Calculated properties

crystal & symmetry & system & functional & remark & result & measured \\
\hline
NiSi & Cmmm & fixed TiSi cell & GGA-PBE & - & D(E) averaged from about 0.2 eV below to about 0.2 eV above EF 0.831 states/eV per atom; maximum spin magnetic moment on a single atom 0.000 μ_B & - \\
AgCu5Sn2 & Pm & (001) in-plane biaxial strain of +0.5% & DFT-LDA & - & volume per atom 14.2 Å3/atom & - \\
orthorhombic tridymite (SiO2) & C2221 & +2.4% biaxial strain in (001), no Poisson relaxation & GGA-PBE & - & computed minimum vertical band gap 5.447 eV & unstrained SiO2 (P42/mnm): optical gap = 8.75 eV (single crystal, 290 K, optical absorption threshold) \\
GaAlPAs & Pmm2 & (001) in-plane biaxial strain of -0.5% & HSE03 & - & computed VBM–CBM gap 1.83 eV & - \\
YAlO3 & Cm & - & GGA-PBE & - & computed minimum vertical band gap 2.396 eV & - \\
SiGe2N4 & P21/m & +1% biaxial strain in the (001) plane & r2SCAN meta-GGA & - & computed minimum vertical band gap 3.381 eV & - \\
Cu2V3TaO8 & R-3m & - & r2SCAN meta-GGA & - & maximum spin magnetic moment on a single atom 1.880 μ_B & - \\
cubic perovskite LaAlO3 & - & (001) in-plane biaxial strain of +1.6% & GGA-PBE & - & volume per atom 11.4 Å3/atom & unstrained LaAlO3 (Pm-3m): volume = 11.11 Å³/atom (diffraction) \\
CsPbCl2Br & P4/mmm & - & GGA-PBEsol & - & minimum optical phonon frequency ω_min at the Γ point (imaginary modes negative) -40.07 cm^-1 & - \\
Ba2Cu2PSb & P-6m2 & (0001) in-plane biaxial strain of +1% & GGA-PBEsol & - & volume per atom 25.8 Å3/atom & - \\
In2Al2O3S3 & R3 & under an applied pressure of 5 GPa & RPBE & - & D(E) averaged from about 0.2 eV below to about 0.2 eV above EF 0.151 states/eV per atom & - \\
CsLuC2O6 & C2/c & +1% [100] uniaxial strain & r2SCAN meta-GGA & - & length of lattice vector a 9.095 Å; b lattice parameter 9.699 Å; lattice parameter c 7.573 Å; mass per unit volume 4.650 g/cc; average nearest-neighbour interatomic distance 1.549 Å; distance from oxygen to the closest atom in its first coordination shell 1.286 Å & - \\
antiperovskite Na3OI & - & (001) in-plane biaxial strain of -2.4% & HSE06@PBE & - & computed minimum vertical band gap 3.605 eV & - \\
TiTa & Pm-3m & - & GGA-PBE & - & D(E) averaged from about 0.2 eV below to about 0.2 eV above EF 1.962 states/eV per atom; mean Fermi speed 3.824 10⁵ m/s & - \\
calcite-type VBO3 & R-3c & - & PBE+U & - & maximum spin magnetic moment on a single atom 1.879 μ_B & - \\
BaMnAsCl & Cm & +1.2% biaxial strain in the (001) plane & DFT-LDA & - & magnetic moment per atom 0.00 Bohr magnetons per atom & - \\
β-BeO & - & (001) in-plane biaxial strain of -2% & GGA-PBE & - & strain-induced change in total energy 7.494 meV/atom; mean in-plane stress (negative in compression) -8.323 GPa & - \\
AuGaSTe & Pm & - & PET-OMat-S (machine-learned potential) & - & Hill shear modulus 7.73 GPa; Hill Young's modulus EH 19.94 GPa; Voigt-Reuss-Hill Poisson ratio ν_VRH 0.290; longitudinal sound velocity vl (polycrystalline) 2.052 km/s; transverse elastic wave velocity in the polycrystal 1.116 km/s; elastic-constant Debye temperature TD 121.3 K & - \\
Mn3Fe3Ga2 & Amm2 & -3% biaxial strain in the (010) plane & GGA-PBEsol & - & spin polarization near EF 18.77 %; maximum spin magnetic moment on a single atom 2.119 μ_B; mean in-plane stress (negative in compression) -3.389 GPa & - \\
TiRu & Pm-3m & fixed TiCo cell & GGA-PBE & - & average nearest-neighbour interatomic distance 2.580 Å; mean distance d_avg of the 8 nearest atoms from the Ru site 2.580 Å & - \\
fluorite-type SnO2 & Fm-3m & - & PET-OMat-S (machine-learned potential) & without LO-TO splitting & highest Γ-point phonon frequency 504 cm^-1 & SnO2 (rutile, P42/mnm): highest zone-centre phonon = 782 cm⁻¹ (single crystal, B2g) \\
ZrNbC2 & R-3m & - & DFT-LDA & - & D(E) averaged from about 0.2 eV below to about 0.2 eV above EF 0.322 states/eV per atom; mean Fermi speed 6.210 10⁵ m/s & - \\
In5AlP4As2 & P3m1 & - & DFT-LDA & doubtful: it includes the strain energy of another functional's geometry & ΔEf -0.24 eV per atom & - \\
NaPt3C & P6/mmm & - & SevenNet-0 (machine-learned potential) & - & elastic tensor component C11 234.0 GPa; elastic tensor component C12 130.1 GPa; elastic tensor component C13 135.3 GPa; elastic tensor component C33 386.5 GPa; elastic tensor component C44 -12.91 GPa & - \\
CdSn3S4 & P4mm & - & GGA-PBEsol & doubtful & D(E) averaged from about 0.2 eV below to about 0.2 eV above EF 0.116 states/eV per atom & - \\
LaScAl2O6 & P4/mmm & - & MACE-MPA-0 (machine-learned potential) & - & volume per atom 10.4 Å3/atom & - \\
4H-SiC & - & (0001) in-plane biaxial strain of -1% & GGA-PBEsol & - & minimum optical phonon frequency ω_min at the Γ point (imaginary modes negative) 188.3 cm^-1; relative permittivity εr (electronic contribution, averaged over directions) 7.173 & unstrained SiC (4-layer polytype, P63mc): electronic permittivity = 6.78 (along c, fit to measured refractive indices) \\
BiInBr6 & - & freestanding sheet & PET-MAD-S 1.6+D3(BJ) (machine-learned potential) & - & minimum optical phonon frequency ω_min at the Γ point (imaginary modes negative) 33.97 cm^-1 & - \\
CsKPdF6 & F-43m & - & HSEsol & - & computed minimum vertical band gap 4.487 eV & - \\
Ga4TeSe3 & P3m1 & +1.5% uniaxial strain along [11-20] & rVV10 & without LO-TO splitting & highest Γ-point phonon frequency 278 cm^-1 & - \\
Pb3Ti2SnO9 & Cm & +3% shear deformation between [001] and [010] & GGA-PBE & - & computed VBM–CBM gap 2.15 eV & - \\
Sr2MgWO6 & I4/m & +1.6% axial strain along [001] at fixed cross-section & GGA-PBEsol & - & strain-induced change in total energy 2.146 meV/atom; stress along the uniaxial loading direction (positive for tension) 3.770 GPa & - \\